{"compound": "MgC2 (magnesium dicarbide)", "space_group": "C2/c", "method": "PET-OMAD-S+D3(BJ) (machine-learned potential)", "lowest optical phonon at the zone centre (negative if imaginary) [cm⁻¹]": 90.32}
{"compound": "Zr2PdPtGeSi", "space_group": "Pmm2", "method": "PET-OMat-S (machine-learned potential)", "bulk modulus [GPa]": 136}
{"compound": "Fe4Co", "space_group": "Fmmm", "method": "GGA-PBEsol", "density [g/cm³]": 8.591, "mean distance to the nearest neighbour [Å]": 2.416, "lattice constant a [Å]": 2.790, "lattice constant b [Å]": 3.955, "lattice constant c [Å]": 19.78, "mean distance from the Co site to its 8 nearest neighbours [Å]": 2.416}
{"compound": "NbBGe2", "space_group": "R3m", "system": "P = 10 GPa", "method": "GGA-PBEsol", "volume [Å³/atom]": 14.0}
{"compound": "SiO2 (silicon dioxide)", "space_group": "P6222", "system": "under biaxial strain of +2% in the (11-20) plane", "method": "LDA", "strain normal to the (11-20) plane [%]": -2.120}
{"compound": "HfSn3O8", "space_group": "I-42m", "method": "GGA-PBEsol", "remark": "without LO-TO splitting", "top optical phonon [cm-1]": 714}
{"compound": "Ge (germanium)", "space_group": "Pm-3m", "system": "P = 10 GPa", "method": "GFN1-xTB (tight binding)", "bulk modulus [GPa]": 143, "experiment": "Ge (diamond, Fd-3m) at ambient pressure: bulk modulus 75 GPa (single crystal, adiabatic)"}
{"compound": "ThSb2 (thorium diantimonide)", "space_group": "P4/nmm", "system": "under biaxial strain of -0.75% in the (110) plane", "method": "r²SCAN", "density of states within about 0.2 eV of the Fermi level [states/eV per atom]": 0.357, "energy relative to the unstrained cell [meV/atom]": 1.890, "mean in-plane stress, positive in tension [GPa]": -1.307}
{"compound": "InGaAl2O6", "space_group": "R3", "system": "+1.5% uniaxial strain along [11-20]", "method": "HSE06@PBE", "theoretical smallest direct gap [eV]": 4.422}
{"compound": "WSeTe", "system": "nanosheet", "method": "GGA-PBEsol", "theoretical band gap [eV]": 1.36}
{"compound": "ZrSi5C6", "space_group": "P31m", "method": "GFN1-xTB (tight binding)", "shear modulus (Hill average) [GPa]": 86.52, "Young's modulus (Hill average) [GPa]": 224.7, "elastic constant C11 [GPa]": 310.6, "elastic constant C12 [GPa]": 137.9, "elastic constant C13 [GPa]": 103.8}
{"compound": "cubic perovskite LaScO3", "space_group": "Pm-3m", "method": "AM05", "theoretical smallest direct gap [eV]": 2.775, "experiment": "LaScO3 (Pnma): band gap 6.0 eV (onset of optical conductivity)"}
{"compound": "MgB2Ge2", "space_group": "Pnnm", "method": "GGA-PBEsol", "remark": "without LO-TO splitting", "top optical phonon [cm-1]": 721}
{"compound": "PbSe (lead(II) selenide)", "system": "nanosheet, at the lattice parameters of SnSe", "method": "r²SCAN", "remark": "doubtful: it relaxed to a cell whose proportions differ from the given one's by over 8%", "electron affinity [eV]": 3.38}
{"compound": "TiTaNb5N7", "space_group": "I4mm", "system": "P = 8 GPa", "method": "GGA-PBEsol", "density of states within about 0.4 eV of the Fermi level [states/eV per atom]": 0.433}
{"compound": "ordered Si0.75Ge0.25O2", "space_group": "Pmmm", "method": "r²SCAN", "volume [Å³/atom]": 8.2}